Calculated properties

ordered In$_{0.5}$Al$_{0.5}$N (11-20) surface [No. 156], 6.6 Å film / DFT-PBEsol / theoretical smallest direct gap: 1.164 eV; vs experimental value: In0.5Al0.5N (alloy, wurtzite, P63mc): optical gap = 2.56 eV (film, sputtered on sapphire, degenerate n-type 10^20-10^21 cm-3, Burstein-Moss shifted)
ordered In$_{0.5}$Al$_{0.5}$P (11-20) surface [No. 160], 8.0 Å film / DFT-PBE / theoretical smallest direct gap: 1.693 eV; vs experimental value: In0.5Al0.5P (zincblende random alloy, F-43m): smallest direct gap = 2.6 eV (film, low-temperature optical absorption)
InNaTe$_{2}$ (101) surface [No. 140], 5.4 Å film / PBE0@PBE / theoretical smallest direct gap: 2.804 eV
Cs$_{3}$F$_{2}$H [No. 71] / HSE06@PBE / theoretical smallest direct gap: 4.462 eV
zinc-blende aluminum nitride (110) surface, 6.2 Å film / HSE06@PBE / theoretical smallest direct gap: 4.000 eV; vs experimental value: AlN (F-43m): smallest direct gap = 5.93 eV (film, spectroscopic ellipsometry)
quartz (silicon dioxide) [No. 154], (0001) face, 9.2 Å film / PBE+D3(BJ) / theoretical smallest direct gap: 4.217 eV; vs experimental value: bulk SiO2 (P42/mnm): optical gap = 8.75 eV (single crystal, 290 K, optical absorption threshold)
AlAs$_{3}$Ga$_{2}$ (010) surface [No. 44], 18.1 Å film / HSE06@PBE / theoretical smallest direct gap: 1.942 eV
InGaSe2 [R3m], sheet, 3 layers / revTPSS / theoretical smallest direct gap: 0.898 eV
ordered ZnS$_{0.5}$Te$_{0.5}$ (11-20) surface [No. 156], 8.1 Å film / hybrid DFT (HSE06) / theoretical smallest direct gap: 2.949 eV
ordered Al$_{0.5}$Ga$_{0.5}$As [No. 8] / DFT-PBE / theoretical smallest direct gap: 1.061 eV
chromium disilicide (CrSi$_{2}$) [No. 181], (0001) face, 12.6 Å film / hybrid DFT (HSE06) (remark: doubtful) / theoretical smallest direct gap: 0.644 eV; vs experimental value: bulk CrSi2 (P6222): smallest direct gap = 0.67 eV (optical absorption)
rock-salt CaSe [Fm-3m], (001) surface, 14.9 Å film / HSE06@PBE / theoretical smallest direct gap: 3.327 eV; vs experimental value: bulk CaSe (Fm-3m): smallest direct gap = 4.9 eV